Simulation summary

Ti3WC4 (Cmmm) | r2SCAN | incompressibility 296 GPa
PaB₂C (I4₁/amd) | r2SCAN | D_calc 9.65 g cm⁻³ | decomposition energy (negative if stable) 105 meV atom⁻¹ | atomization energy per atom 7.11 eV atom⁻¹ | D(EF) 0.49 per eV per atom
Sn2(BF4)F3 (Pnma), no spin | r2SCAN+rVV10 | D_calc 4.15 g cm⁻³ | atomization energy per atom 4.68 eV atom⁻¹
RbHf₄N₅ (R3̄m) | r2SCAN | ΔEf -1.68 eV atom⁻¹
CaNi2Rh3 (P6/mmm), (20-21) surface, no spin | r2SCAN | surface energy 1.88 J/m²
half-Heusler HfIrSb | HSE06 | theoretical min. direct gap 1.77 eV | theoretical Eg^SOC 1.62 eV
Ta₄NiRuC (F4̄3m) | r2SCAN | incompressibility 257 GPa
Sr₃MgHfN₄ (001) (Pnna) | r2SCAN+rVV10 | surface energy 1.01 J/m²
K₂Th₅Sb₆ (R3̄m) | r2SCAN+rVV10 | D_calc 6.77 g cm⁻³ | atomization energy per atom 4.82 eV atom⁻¹ | D(EF) 0.538 per eV per atom
Sr₉Lu₃ScGa₂O₁₈ (P3̄c1) | HSE06 | theoretical VBM–CBM gap 5.03 eV
Th₃Pt₃Sb₄ (I4̄3d), elements: metals | r2SCAN | lowest energy change on exchanging the positions of two dissimilar atoms 5.31 eV
Nb₃Ir₄Al₂Sb₃ (P4̄3m) | r2SCAN+rVV10 | incompressibility 187 GPa
MoO3 (P63/m) | r2SCAN+U+rVV10 | mean atomic volume 15.0 Å3/atom [experiment: MoO3 (Pnma): volume = 12.69 Å³/atom (diffraction)]
LiCoC₄O₄ (221) (P4̄3m), NSP calculation | r2SCAN | surface energy 0.20 J/m²
CaLaAsTe (P4₂/mmc) | r2SCAN+rVV10 | D_calc 5.17 g cm⁻³ | decomposition energy (negative if stable) 44 meV atom⁻¹ | atomization energy per atom 4.84 eV atom⁻¹
Zr₂Ir₆B (Fm3̄m) | r2SCAN | D_calc 17.01 g cm⁻³ | decomposition energy (negative if stable) -130 meV atom⁻¹ | atomization energy per atom 7.57 eV atom⁻¹ | D(EF) 0.36 per eV per atom
CsSc6Se8 (P2/m) | r2SCAN (remark: the magnetic order is undecided) | magnetization M 0.03 μB/atom
KCo₂Al₉ (P6/mmm) | PBEsol | shear elastic modulus 59 GPa | Young's modulus E 142 GPa
BiGeTe₂ (P3̄m1) | HSE06 with spin-orbit coupling | HSE06 energy gap without minus with spin-orbit interaction 0.00 eV
CaMnHfO4 (Pmc21) | r2SCAN+U | D_calc 6.61 g cm⁻³ | decomposition energy (negative if stable) 75 meV atom⁻¹
GdIn₃Ga₈F₃₆ (P3) | r2SCAN | incompressibility 38 GPa
BiInF₈ (I4/m) | HSE06+D3 | mean atomic volume 23.0 Å3/atom
HgIn₂Se₂S₂ (F4̄3m) | r2SCAN | r2SCAN electronic dielectric constant 9.07
YAg2SnTe4 (R-3m) | r2SCAN | shear elastic modulus 17 GPa | Young's modulus E 45 GPa